| compound | symmetry | case | theory | computed E_g^dir [eV] | measured |
|---|---|---|---|---|---|
| BeSnP2 | - | (110) film, about 10 Å thick (on the ordered crystal's own axes), with As for the outermost P | LDA | 0.402 | - |
| rhombohedral La1 Na1 O2 | R3̄m | (112̄0) surface, 5.5 Å film | PBEsol | 1.850 | - |
| Y2CSe | - | (11-20) film, about 7 Å thick (on the ordered crystal's own axes) | PBEsol | 0.869 | - |
| monoclinic Ga1 In2 N4 Y1 | Cm | (010) surface, 3.6 Å film | PBE | 1.430 | - |
| orthorhombic Ge5 Si1 | Imm2 | (010) surface, 18.2 Å film, hydrogen-capped | HSE06@PBE | 1.420 | - |
| trigonal ordered In₀.₅Al₀.₅P | P3m1 | (112̄0) surface, 18.0 Å film | HSE06@PBE | 2.309 | In0.5Al0.5P (alloy, F-43m): smallest direct gap = 2.61 eV (film, 6e+17 carriers per cm³, p-type cladding layer in laser structure, photoreflectance) |
| tetradymite-type Sb2SeTe2 | R-3m | - | r2SCAN+D4 | 0.207 | band gap = 0.34 eV (296 K, optical transmission) |
| tetragonal F1 Te1 Y1 | P4/nmm | (100) surface, 12.2 Å film | PBE0@PBE | 2.383 | - |
| berndtite (SnS₂) | P3̄m1 | two-dimensional structure, 2 layers | GLLB-SC | 2.931 | bulk SnS2 (P-3m1): smallest direct gap = 2.88 eV (optical measurement) |
| hexagonal Te1 Zn1 | P6₄22 | (101̄0) surface, 9.9 Å film | HSE06@PBE | 1.599 | bulk Te1 Zn1 (zinc blende, F-43m): band gap = 2.25 eV |
| orthorhombic O2 Ti1 | Pnma | (010) surface, 5.7 Å film | LDA | 3.305 | bulk O2 Ti1 (anatase, I41/amd): smallest direct gap = 3.98 eV (experiment quoted from earlier work) |
| rhombohedral Cd1 Li4 P2 | R3̄m | (112̄0) surface, 8.7 Å film | PBE+D3(BJ) | 1.045 | - |